## MnO2 [Pnnm], +1.5% biaxial strain in the (001) plane, other dimensions held
DFT (PBEsol) results
DOS near EF (about ±0.2 eV): 0.252 states/eV per atom
maximum site-projected spin moment: 2.458 Bohr magnetons
ΔE vs. the undeformed cell: 6.332 meV atom⁻¹
mean in-plane normal stress in the tension-positive convention: 7.750 GPa
lab value: unstrained MnO2 (rutile, P42/mnm): ordered moment 2.34 μB (for Mn, neutron scattering)

## ZrFeGa5 [P4/mmm]
DFT (r2SCAN) results
E_f: -0.34 eV atom⁻¹

## Sr2CuZn2Sb3 [P63/mmc], at 1.5 gigapascals
GAM results
cell volume per atom: 27.8 Å³/atom

## NbCu2CoAl2 [Pmma], -2% axial strain in the [010] direction
hybrid DFT (HSE06) results
cell volume per atom: 13.0 Å³/atom

## In7GaSe4S4 [P3m1], [0001] axis strained by +1.5%, remaining dimensions unchanged
rev-vdW-DF2 results
calculated Eg^dir: 0.497 eV

## M'-lutetium orthotantalate [P2/c], ε_biax = +1% in the (100) plane
DFT (PBEsol) results
direction-averaged hole mass mh (harmonic mean): 1.691 m₀
ΔE vs. the undeformed cell: 1.613 meV atom⁻¹
mean in-plane normal stress in the tension-positive convention: 2.476 GPa

## hexagonal La2O3 [P-3m1], +3% shear strain between [1-100] and [0001]
DFT (PBEsol) results
remark: doubtful
direction-averaged hole mass mh (harmonic mean): 1.508 m₀

## Li4ZrS4 [I-42m]
WC results
direction-averaged hole mass mh (harmonic mean): 1.484 m₀
Hill shear modulus: 11.88 GPa
Young's modulus (Voigt–Reuss–Hill average): 30.60 GPa
C11: 58.06 GPa
C12: 12.86 GPa

## AgGaS2 (silver gallium disulfide) [P-4m2]
DFT (r2SCAN) results
density: 4.687 g/cc
average nearest-neighbor distance: 2.360 Å
cell parameter a: 3.736 Å
unit cell dimension c: 6.137 Å
⟨d⟩ from the S site to its 4 NNs: 2.422 Å
lab value: AgGaS2 (chalcopyrite, I-42d): density 4.72 g/cm³ (X-ray)

## Hg3SnSeTe3 [R3m]
DFT (r2SCAN) results
DOS near EF (about ±0.2 eV): 0.360 states/eV per atom

## Cs2MnF4 (cesium tetrafluoromanganate(II)) [I4/mmm]
hybrid DFT (HSE06) results
remark: not the ground state
direction-averaged hole mass mh (harmonic mean): 1.181 m₀
Hill shear modulus: 14.52 GPa
Young's modulus (Voigt–Reuss–Hill average): 37.82 GPa
C11: 59.70 GPa
C12: 23.45 GPa
C13: 19.58 GPa

## PbSi7C2 [Imm2]
DFT (PBEsol) results
E_f: 0.28 eV atom⁻¹

## Hf2TaMn3 [R-3m]
DFT (PBEsol) results
E_f: -0.22 eV atom⁻¹

## Nb3Mo13 [Amm2]
hybrid DFT (HSE06) results
E_f: -0.07 eV atom⁻¹

## Co8InSiAl6 [Fmmm]
MACE-MPA-0 (machine-learned potential) results
lowest zone-centre optic mode frequency (negative when imaginary): 105.5 1/cm

## CuTi2Sb3 [P-4m2], constrained to the CuTa2Sb3 lattice
hybrid DFT (HSE06) results
C33: 174.2 GPa
C44: 47.09 GPa
Poisson's ratio from the Hill-averaged bulk and shear moduli: 0.264
vL (polycrystal): 4.951 km s⁻¹
aggregate shear-wave velocity VS: 2.805 km s⁻¹
θD from the mean sound velocity: 344.9 K